Relaxed structures from a DFT study of As on O's site in Al2O3 (R-3c); neutral

They can include metastable forms, forms that only their symmetry keeps from distorting, and reference structures, such as a clean host or a free molecule. Many lattices were held, and may come from another functional.

A supercell with the defect (32 Al, 1 As and 47 O atoms, net moment 1 μB), relaxed in r2SCAN:
80
Lattice="-4.7539 -8.2341 0 -9.5079 0 0 -4.7539 -2.7447 -8.6536" pbc="T T T"
Al -14.23 -8.202 -8.432
Al -9.52 -8.195 -8.431
Al -11.884 -4.091 -8.397
Al -7.145 -4.106 -8.443
O -8.598 -9.542 -7.677
O -11.079 -2.575 -7.661
O -13.339 -9.587 -7.587
O -11.167 -8.327 -7.59
O -15.88 -8.215 -7.636
O -13.524 -6.724 -7.564
O -8.78 -6.716 -7.586
O -6.203 -5.444 -7.586
O -13.551 -4.195 -7.569
O -8.774 -4.22 -7.585
O -6.457 -2.613 -7.611
O -10.97 -5.46 -7.544
Al -4.862 -2.63 -6.821
Al -11.881 -6.861 -6.724
Al -7.129 -6.749 -6.74
Al -9.481 -2.751 -6.737
Al -16.421 -9.317 -6.376
Al -11.934 -9.586 -6.254
Al -9.49 -5.512 -6.261
Al -14.243 -5.447 -6.22
O -14.859 -9.658 -5.457
O -7.842 -8.032 -5.451
O -10.325 -9.681 -5.435
O -12.612 -8.131 -5.4
O -10.414 -6.879 -5.407
O -15.168 -6.845 -5.41
O -12.595 -5.692 -5.366
O -7.858 -5.594 -5.417
O -10.107 -4.067 -5.359
O -5.573 -4.046 -5.381
As -12.6 -2.744 -5.41
O -8.04 -2.745 -5.408
Al -9.489 -8.276 -4.596
Al -14.244 -8.211 -4.555
Al -7.181 -4.138 -4.562
Al -11.669 -4.405 -4.439
Al -11.882 -6.973 -4.077
Al -7.127 -6.862 -4.093
Al -9.481 -2.737 -4.079
Al -4.863 -2.859 -3.998
O -6.216 -8.262 -3.273
O -8.769 -6.997 -3.252
O -10.956 -8.278 -3.232
O -13.532 -7.004 -3.23
O -11.127 -5.506 -3.179
O -6.414 -5.394 -3.227
O -8.586 -4.135 -3.23
O -11.076 -2.912 -3.153
O -6.457 -2.874 -3.205
O -8.775 -1.266 -3.231
O -4.043 -1.294 -3.249
O -3.843 -4.18 -3.142
Al -9.476 -5.52 -2.384
Al -4.766 -5.527 -2.386
Al -7.145 -1.382 -2.374
Al -2.376 -1.398 -2.42
Al -14.274 -8.249 -1.926
Al -9.511 -8.243 -1.93
Al -11.898 -4.114 -1.869
Al -7.139 -4.118 -1.908
O -12.619 -8.356 -1.09
O -7.864 -8.348 -1.104
O -10.222 -6.75 -1.088
O -5.502 -6.757 -1.107
O -12.805 -5.489 -1.081
O -8.049 -5.489 -1.081
O -10.221 -4.23 -1.075
O -5.5 -4.222 -1.058
O -7.864 -2.633 -1.06
O -3.112 -2.624 -1.073
O -10.434 -1.362 -1.077
O -5.679 -1.381 -1.085
Al -11.899 -6.865 -0.294
Al -7.139 -6.86 -0.255
Al -9.511 -2.735 -0.233
Al -4.765 -2.728 -0.237

A supercell with the defect (64 Al, 1 As and 95 O atoms, net moment 1 μB), relaxed in r2SCAN:
160
Lattice="9.5079 -5.4894 -4.3268 0 10.9788 -4.3268 9.5079 5.4894 4.3268" pbc="T T T"
O 10.218 4.041 -7.568
Al 9.402 5.62 -6.828
Al 12.125 7.139 -6.383
Al 9.506 2.783 -6.22
Al 7.063 6.886 -6.249
O 13.686 6.809 -5.459
O 11.172 8.431 -5.453
O 8.585 1.379 -5.404
O 11.172 2.547 -5.364
O 8.678 4.185 -5.374
O 6.177 5.489 -5.408
As 11.166 5.489 -5.409
O 4.012 6.756 -5.395
O 8.678 6.793 -5.443
O 6.376 8.365 -5.414
Al 9.494 0.009 -4.571
Al 7.062 4.092 -4.567
Al 4.742 8.249 -4.566
Al 9.507 8.196 -4.597
Al 14.307 8.258 -4.554
Al 12.125 3.84 -4.433
Al 9.488 -2.704 -4.13
Al 11.864 1.282 -4.082
Al 7.124 1.368 -4.082
Al 4.738 5.498 -4.089
Al 14.316 5.494 -4.077
Al 2.383 9.644 -4.078
Al 7.146 9.6 -4.094
Al 11.888 9.6 -4.091
Al 16.642 9.603 -4.098
Al 9.402 5.358 -3.989
O 10.42 -4.045 -3.37
O 7.839 -2.84 -3.272
O 10.228 -1.241 -3.26
O 5.653 4.112 -3.256
O 12.807 8.204 -3.266
O 5.504 9.489 -3.25
O 10.242 9.477 -3.257
O 17.309 11.107 -3.278
O 3.199 11.155 -3.337
O 5.478 -1.258 -3.242
O 8.043 0 -3.245
O 12.83 0 -3.245
O 10.228 1.24 -3.23
O 5.478 1.258 -3.248
O 12.646 2.731 -3.165
O 7.839 2.84 -3.218
O 15.21 4.106 -3.226
O 12.707 5.313 -3.153
O 3.099 5.389 -3.25
O 7.801 5.361 -3.212
O 10.218 6.938 -3.249
O 0.734 6.99 -3.233
O 5.483 6.973 -3.244
O 15.012 6.978 -3.24
O 8.054 8.224 -3.248
O 17.562 8.244 -3.242
O 3.299 8.264 -3.224
O 14.991 9.495 -3.245
O 7.872 11.085 -3.248
O 12.607 11.079 -3.24
O 10.431 12.342 -3.224
O 15.161 12.356 -3.234
O 10.42 4.045 -3.12
Al 7.124 -1.368 -2.408
Al 11.864 -1.282 -2.408
Al 4.745 2.743 -2.425
Al 9.488 2.704 -2.36
Al 14.303 2.726 -2.361
Al 11.891 6.824 -2.412
Al 2.38 6.868 -2.399
Al 7.134 6.865 -2.392
Al 16.654 6.868 -2.396
Al 4.808 10.974 -2.412
Al 9.516 10.962 -2.403
Al 14.246 10.97 -2.401
Al 4.755 0.006 -1.924
Al 9.494 -0.009 -1.919
Al 14.281 -0.004 -1.92
Al 2.389 4.125 -1.947
Al 7.125 4.106 -1.909
Al 11.865 4.097 -1.853
Al 16.645 4.124 -1.929
Al 4.799 8.21 -1.936
Al 9.513 8.226 -1.936
Al 14.25 8.219 -1.924
Al 7.156 12.36 -1.92
Al 11.875 12.358 -1.908
O 3.831 -1.367 -1.087
O 8.585 -1.38 -1.086
O 13.355 -1.367 -1.082
O 6.405 -0.106 -1.084
O 11.158 -0.081 -1.087
O 15.916 -0.108 -1.088
O 4.025 1.509 -1.113
O 8.78 1.469 -1.068
O 13.554 1.464 -1.053
O 6.216 2.74 -1.084
O 15.724 2.749 -1.079
O 1.459 2.767 -1.137
O 4.046 4.025 -1.11
O 8.764 3.991 -1.051
O 13.533 3.98 -1.05
O 18.288 4.02 -1.095
O 1.651 5.57 -1.076
O 6.408 5.598 -1.075
O 11.157 5.597 -1.065
O 15.913 5.595 -1.079
O 8.6 6.848 -1.087
O 3.848 6.856 -1.081
O 13.339 6.856 -1.076
O 6.436 8.106 -1.083
O 11.159 8.112 -1.098
O 15.883 8.103 -1.076
O 8.795 9.713 -1.089
O 13.52 9.712 -1.094
O 6.263 10.979 -1.082
O 10.967 10.979 -1.082
O 8.795 12.244 -1.074
O 11.159 13.845 -1.065
O 6.436 13.851 -1.08
O 10.967 2.722 -1.026
O 4.178 9.658 -1.031
Al 2.357 1.392 -0.31
Al 16.633 1.383 -0.254
Al 11.875 9.599 -0.256
Al 7.137 1.365 -0.234
Al 11.897 1.364 -0.216
Al 4.773 5.493 -0.243
Al 9.507 5.48 -0.234
Al 14.263 5.483 -0.239
Al 7.156 9.598 -0.243
Al 9.513 13.731 -0.227
Al 4.795 2.764 0.198
Al 7.145 6.859 0.242
Al 11.885 6.86 0.233
Al 9.516 10.995 0.24
Al 9.519 2.738 0.266
Al 14.253 2.746 0.262
O 3.138 2.758 1.002
O 5.702 1.383 1.063
O 7.874 2.631 1.093
O 12.611 2.627 1.103
O 5.502 4.231 1.074
O 10.239 4.228 1.09
O 8.059 5.489 1.082
O 12.803 5.489 1.082
O 5.502 6.747 1.09
O 10.239 6.751 1.073
O 7.873 8.347 1.071
O 12.611 8.352 1.061
O 10.431 9.616 1.061
O 7.872 10.873 1.085
Al 7.145 4.12 1.922
Al 11.885 4.119 1.931
Al 9.519 8.241 1.898
Al 9.507 5.499 2.398
O 11.157 5.381 3.229
O 8.764 6.987 3.215
O 8.6 4.13 3.25

A supercell with the defect (32 Al, 1 As and 47 O atoms, net moment 1 μB), relaxed in HSE06:
80
Lattice="-4.7509 -8.2288 0 -9.5018 0 0 -4.7509 -2.7429 -8.6486" pbc="T T T"
Al -14.215 -8.198 -8.426
Al -9.507 -8.19 -8.425
Al -11.871 -4.089 -8.389
Al -7.135 -4.105 -8.439
O -8.586 -9.536 -7.671
O -11.066 -2.575 -7.655
O -13.325 -9.582 -7.583
O -11.154 -8.323 -7.586
O -15.864 -8.21 -7.631
O -13.509 -6.72 -7.559
O -8.768 -6.712 -7.581
O -6.192 -5.44 -7.581
O -13.535 -4.192 -7.562
O -8.762 -4.218 -7.581
O -6.447 -2.612 -7.607
O -10.956 -5.458 -7.539
Al -4.854 -2.627 -6.82
Al -11.867 -6.857 -6.721
Al -7.117 -6.744 -6.736
Al -9.469 -2.751 -6.734
Al -16.402 -9.308 -6.371
Al -9.478 -5.51 -6.257
Al -11.922 -9.58 -6.249
Al -14.228 -5.443 -6.215
O -14.843 -9.653 -5.452
O -10.311 -9.676 -5.434
O -12.598 -8.127 -5.396
O -7.831 -8.027 -5.447
O -10.401 -6.876 -5.403
O -15.152 -6.841 -5.406
O -12.581 -5.691 -5.363
O -7.847 -5.592 -5.414
O -10.094 -4.066 -5.357
O -5.562 -4.044 -5.375
As -12.586 -2.744 -5.406
O -8.03 -2.744 -5.405
Al -9.476 -8.274 -4.595
Al -14.228 -8.206 -4.552
Al -7.171 -4.137 -4.561
Al -11.654 -4.407 -4.437
Al -11.868 -6.972 -4.074
Al -7.116 -6.859 -4.089
Al -9.469 -2.736 -4.075
Al -4.855 -2.86 -3.992
O -6.205 -8.258 -3.271
O -10.943 -8.276 -3.229
O -13.518 -7.002 -3.228
O -8.757 -6.994 -3.25
O -11.114 -5.505 -3.177
O -6.404 -5.391 -3.224
O -8.574 -4.134 -3.227
O -11.064 -2.911 -3.152
O -6.447 -2.873 -3.202
O -8.763 -1.267 -3.228
O -4.034 -1.294 -3.249
O -3.834 -4.179 -3.14
Al -9.464 -5.519 -2.383
Al -4.756 -5.525 -2.385
Al -7.135 -1.382 -2.371
Al -2.369 -1.399 -2.421
Al -14.259 -8.246 -1.924
Al -9.499 -8.24 -1.929
Al -11.884 -4.112 -1.866
Al -7.128 -4.117 -1.905
O -12.605 -8.352 -1.088
O -7.852 -8.344 -1.103
O -5.492 -6.754 -1.106
O -10.209 -6.747 -1.087
O -12.79 -5.487 -1.081
O -8.038 -5.487 -1.08
O -10.208 -4.229 -1.074
O -5.49 -4.221 -1.056
O -7.853 -2.632 -1.058
O -3.104 -2.623 -1.073
O -10.422 -1.362 -1.076
O -5.67 -1.381 -1.084
Al -11.885 -6.862 -0.295
Al -7.128 -6.857 -0.256
Al -9.499 -2.734 -0.233
Al -4.757 -2.727 -0.238

A supercell with the defect (32 Al, 1 As and 47 O atoms, net moment 1 μB), relaxed in PBEsol:
80
Lattice="-4.7727 -8.2666 0 -9.5455 0 0 -4.7727 -2.7555 -8.6721" pbc="T T T"
Al -7.168 -4.124 -8.46
Al -14.279 -8.236 -8.447
Al -9.551 -8.23 -8.446
Al -11.925 -4.108 -8.408
O -8.621 -9.581 -7.688
O -15.939 -8.245 -7.658
O -11.117 -2.585 -7.676
O -13.385 -9.627 -7.604
O -11.206 -8.364 -7.605
O -13.573 -6.75 -7.58
O -8.809 -6.742 -7.603
O -11.005 -5.484 -7.56
O -6.218 -5.464 -7.603
O -13.599 -4.214 -7.584
O -8.804 -4.24 -7.601
O -6.48 -2.623 -7.626
Al -7.15 -6.773 -6.758
Al -9.514 -2.765 -6.752
Al -4.876 -2.645 -6.835
Al -11.922 -6.89 -6.74
Al -16.481 -9.348 -6.387
Al -11.976 -9.626 -6.264
Al -9.522 -5.536 -6.272
Al -14.292 -5.468 -6.231
O -14.91 -9.699 -5.468
O -7.868 -8.06 -5.462
O -10.359 -9.726 -5.442
O -12.655 -8.164 -5.411
O -15.224 -6.872 -5.422
O -10.451 -6.908 -5.416
O -12.64 -5.722 -5.377
O -7.882 -5.618 -5.428
O -10.139 -4.083 -5.37
O -5.588 -4.058 -5.397
As -12.639 -2.756 -5.422
O -8.069 -2.757 -5.419
Al -9.519 -8.312 -4.609
Al -14.294 -8.243 -4.567
Al -7.205 -4.154 -4.575
Al -11.711 -4.429 -4.45
Al -11.922 -7.005 -4.081
Al -7.149 -6.889 -4.099
Al -9.514 -2.748 -4.086
Al -4.878 -2.868 -4.007
O -6.232 -8.295 -3.28
O -8.799 -7.027 -3.258
O -4.053 -1.299 -3.258
O -10.99 -8.315 -3.237
O -13.58 -7.034 -3.236
O -11.168 -5.532 -3.179
O -6.434 -5.412 -3.234
O -8.613 -4.152 -3.236
O -3.847 -4.197 -3.154
O -11.114 -2.927 -3.16
O -6.479 -2.887 -3.213
O -8.805 -1.269 -3.237
Al -9.507 -5.543 -2.392
Al -4.778 -5.548 -2.394
Al -7.168 -1.389 -2.379
Al -2.379 -1.406 -2.432
Al -14.325 -8.283 -1.926
Al -9.542 -8.276 -1.93
Al -11.938 -4.132 -1.87
Al -7.161 -4.135 -1.909
O -12.662 -8.392 -1.09
O -7.887 -8.384 -1.107
O -10.254 -6.777 -1.087
O -5.517 -6.783 -1.108
O -12.853 -5.512 -1.083
O -8.075 -5.512 -1.083
O -10.252 -4.25 -1.079
O -5.515 -4.242 -1.061
O -7.887 -2.643 -1.061
O -3.118 -2.635 -1.077
O -10.472 -1.368 -1.08
O -5.698 -1.388 -1.087
Al -11.939 -6.892 -0.297
Al -7.161 -6.889 -0.259
Al -9.543 -2.747 -0.238
Al -4.779 -2.741 -0.241
